Computed values

| Compound | Symmetry | Case | Method | Remark | Average volume per atom [Å³/atom] | expt. |
|---|---|---|---|---|---|---|
| B5NP4 | Cm | -3% uniaxial strain along [010] | PBEsol | - | 10.1 | - |
| Ru2CoIrSi8 | R3m | - | PBEsol | - | 14.3 | - |
| WTiS3Se | P3m1 | - | GFN1-xTB (tight binding) | doubtful: it relaxed to a cell whose proportions differ from the given one's by over 8% | 17.1 | - |
| magnesia | Fm-3m | - | CHGNet 0.3.0 (machine-learned potential) | - | 9.6 | volume = 9.35 Å³/atom (300 K, diffraction) |
| HfZr2GeS8 | Pmm2 | - | PBE | - | 26.6 | - |
| Sn3CuO4 | P4mm | - | rVV10 | - | 17.3 | - |
| TiCr3Al2C2 | P3m1 | - | PET-OMAD-S (machine-learned potential) | - | 11.4 | - |
| In3Ga2Al2As7 | R3m | - | PBEsol | - | 25.1 | - |
| zinc-blende cuprous iodide | - | - | r²SCAN+D3(BJ) | - | 27.0 | volume = 27.74 Å³/atom (diffraction) |
| CaZn2Sb2 | P-3m1 | - | PBEsol | - | 24.9 | volume = 25.50 Å³/atom (diffraction) |
| Cr3Si-type triniobium aluminide | - | (001) biaxial strain, ε = -2% | PBEsol | - | 16.6 | - |
| Ba3AlNbO7 | I4mm | - | PBEsol | - | 14.4 | - |
| Sr2TiSnO6 | Fm-3m | at 6 GPa | vdW-DF-C09 | - | 12.3 | - |
| spinel MgV2O4 | - | - | SevenNet-l3i5 (machine-learned potential) | not the ground state | 11.2 | volume = 10.66 Å³/atom (diffraction) |
| TaRe2Mo2P5 | Amm2 | at 2.5 GPa | PET-OMat-S (machine-learned potential) | - | 14.5 | - |
| GaAl5As6 | Pmm2 | - | MACE-MPA-0 (machine-learned potential) | - | 23.4 | - |
| NaLiSn4As4 | P2/m | (001) biaxial strain, ε = -0.8% | PET-OMAD-S (machine-learned potential) | - | 24.0 | - |
| Mg2ZnO3 | P3m1 | (0001) biaxial strain, ε = -1.6% | rigid-ion Morse (force field) | - | 11.8 | - |
| Ga4PAsSb2 | Cm | - | PW91 | - | 25.9 | - |
| HfZrNbN3 | I4mm | - | r2SCAN | - | 11.5 | - |
| gallium(III) nitride | R-3m | - | PBE | - | 12.5 | GaN (P63mc): volume = 11.52 Å³/atom (diffraction) |
| α-tungstic oxide | P4/nmm | - | PBE | - | 14.3 | volume = 13.83 Å³/atom (diffraction) |
| LaBiAl2O6 | R32 | - | r2SCAN | - | 10.8 | - |
| PrVP | Pnma | - | PBE | - | 19.7 | - |
| CoTiSbO6 | P42nm | - | PBE+U | - | 11.0 | - |
| sodium ferrite | R-3m | in the ferromagnetic phase | LDA | - | 9.0 | NaFeO2 (Pna21): volume = 13.60 Å³/atom (diffraction) |
| TiTa2Nb2N5 | C2/m | +3% biaxial strain in the (010) plane | SevenNet-0 (machine-learned potential) | - | 11.3 | - |
| TiGe | P63/mmc | - | PET-MAD-S 1.6 (machine-learned potential) | - | 21.7 | - |
| GeSc2SeTe3 | Imm2 | uniaxial strain ∥ [001]: +1.5% | PET-OMAD-S (machine-learned potential) | - | 27.2 | - |
| Na4CuPdF8 | P-1 | +1.2% biaxial strain in the (001) plane | MACE-MPA-0+D3(BJ) (machine-learned potential) | - | 13.1 | - |
| Ca6GaN5 | P63/mcm | - | MACE-MPA-0 (machine-learned potential) | - | 17.5 | - |
| HfWN2 | P-6m2 | - | CHGNet 0.3.0 (machine-learned potential) | - | 11.1 | - |